r²SCAN run on MgAlGeN3 (Cc) finished: net magnetization = 0.00 μB per atom
r²SCAN run on Bi3NbO7 (C2221) finished: single-particle level of the hole polaron measured from the VBM = 1.18 eV, self-trapping energy for holes = 0.48 eV
r²SCAN run on monoclinic CaMgGaTaO6 (Pc) finished: G = 95 GPa, Young's modulus E = 242 GPa
r²SCAN+rVV10 run on tetragonal Hg2Cd3S5 (I-4m2) finished: mass density = 5.91 g/cm3, crystal binding energy relative to isolated atoms = 2.63 eV per atom
r²SCAN+U run on monoclinic AlTi3O8 (C2/m) finished: mean atomic volume = 11.2 Å³ per atom
r²SCAN+U run on orthorhombic YVO3 (Pnma) finished: G = 94 GPa, Young's modulus E = 243 GPa
r²SCAN run on hexagonal Ba2SrH6 (P-62m) finished: ΔHf = -0.64 eV per atom
r²SCAN run on cadmium selenochromite spinel finished: mean atomic volume = 22.6 Å³ per atom [expt.: volume = 22.07 Å³/atom (diffraction)]
PBEsol run on monoclinic lead(II) metavanadate (C2/m) finished: K0 = 26 GPa [expt.: PbV2O6 (Pnma): bulk modulus = 86.1 GPa (synchrotron powder X-ray diffraction under pressure in neon)]
r²SCAN run on tetragonal BeCoRhO4 (001) (P4122), no spin (remark: may be polar) finished: γ_surf = 2.06 J m⁻²
r²SCAN+rVV10 run on tetragonal Ba5Ir6B6 (I4/mmm) finished: mean atomic volume = 22.4 Å³ per atom
r²SCAN+D4 run on GeSbI (R-3m) finished: G = 11 GPa, Young's modulus E = 29 GPa
r²SCAN run on rhombohedral ScNi3Cu2 (R3m) finished: ΔHf = -0.25 eV per atom
r²SCAN run on cubic Au4HgSb12 (Im-3) finished: mass density = 8.63 g/cm3, signed distance to the hull of all other phases (positive above) = 35 meV atom⁻¹, crystal binding energy relative to isolated atoms = 2.62 eV per atom, density of states at the Fermi energy = 0.30 per eV per atom
r²SCAN run on hexagonal MgPt (P63/mmc) finished: K0 = 97 GPa
r²SCAN run on cubic V3Ni2Si (Fd-3m) finished: mass density = 6.64 g/cm3, signed distance to the hull of all other phases (positive above) = 67 meV atom⁻¹, crystal binding energy relative to isolated atoms = 5.02 eV per atom, density of states at the Fermi energy = 0.61 per eV per atom